## BaSrTi2O6 (space group P4/mmm), -0.75% uniaxial strain along [001]
revPBE results
calculated bandgap energy: 1.75 eV
observed: Ba0.5Sr0.5TiO3 (alloy, Pm-3m): optical gap = 3.2 eV (film, spin-coated at 8000 rpm on Si(100), annealed 850 C, reflectance Tauc plot)

## Mn₃Ni₂AgP₃ (space group Amm2, no. 38), -1.6% biaxial strain in the (001) plane
MACE-MPA-0 (machine-learned potential) results
E_strained − E_unstrained: 3.349 meV atom⁻¹
mean in-plane stress (negative in compression): -2.606 GPa

## LaCrGe₃ (space group P6₃/mmc, no. 194), -3% biaxial strain in the (10-10) plane
DFT (PBEsol) results
c-axis lattice parameter: 5.482 angstrom
density: 7.710 g cm⁻³
average distance from each atom to its closest neighbor: 2.545 angstrom
minimum distance from Ge to its nearest neighbors: 2.423 angstrom
maximum distance from Ge to its first-shell neighbors: 2.620 angstrom
strain perpendicular to the (101̄0) plane: 1.683 %
observed: unstrained LaCrGe3 (P63/mmc): a = 6.2, c = 5.766 Å (295 K, diffraction)

## cubic sodium molybdate, +2% biaxial strain in the (001) plane
DFT (PBEsol) results
calculated bandgap energy: 4.41 eV
observed: unstrained Na2MoO4 (Fd-3m): optical gap = 4.57 eV (absorption edge from [F(R)hv]^2 plot, UV-Vis diffuse reflectance)

## CoNiGeSi (space group Pmn2₁, no. 31)
DFT (PBEsol) results
N(E) within ~0.2 eV of EF: 0.344 states/eV per atom

## Hf₂V (space group P3̄m1, no. 164), -1% biaxial strain in the (0001) plane
r2SCAN meta-GGA results
N(E) within ~0.2 eV of EF: 0.872 states/eV per atom

## VGe₂Sb (space group R3m, no. 160)
DFT-LDA results
V/N: 18.8 A^3/atom

## aluminum monosulfide, sheet, on the lattice of GaS
optB88-vdW results
remark: without LO-TO splitting
highest optical phonon frequency at Γ: 487 cm-1

## NaLaHf₂O₆ (space group Fm3̄m, no. 225)
HSE06 hybrid DFT results
calculated bandgap energy: 4.65 eV

## Al₃B₃N₄Sb₂ (space group P3m1, no. 156)
rev-vdW-DF2 results
N(E) within ~0.4 eV of EF: 0.156 states/eV per atom

## Sc₃InN₄ (space group C2/m, no. 12)
DFT (PBE) results
minimum distance from N to its nearest neighbors: 2.221 angstrom
maximum distance from N to its first-shell neighbors: 2.346 angstrom

## InAlPAs (space group P3m1, no. 156), -2.4% biaxial strain in the (0001) plane, other dimensions held
revPBE+D3(BJ) results
calculated smallest direct gap: 0.909 eV

## naquite (iron monosilicide), -2% uniaxial strain along [001]
SevenNet-0 (machine-learned potential) results
min. optical phonon freq. at Γ (imag. as negative): 113.5 cm-1

## L10 silver antimony telluride
DFT (PBE) results
enthalpy of formation: -0.03 eV/atom
observed: AgSbTe2 (Fm-3m): formation enthalpy = -44.5 kJ/mol (298 K, EMF)

## Ca₂ZnMoO₆ (space group I4/m, no. 87), on the lattice of Sr2ZnMoO6
DFT (PBEsol) results
average distance from each atom to its closest neighbor: 2.050 angstrom
mean distance d_avg of the 12 nearest atoms from the Ca site: 2.811 angstrom

## Ca3SiSe (space group Imma), -1% biaxial strain in the (001) plane
r2SCAN meta-GGA results
unit cell dimension a: 7.345 angstrom
b-axis length: 11.29 angstrom
c-axis lattice parameter: 7.376 angstrom
density: 2.468 g cm⁻³
average distance from each atom to its closest neighbor: 2.845 angstrom
minimum distance from Si to its nearest neighbors: 2.917 angstrom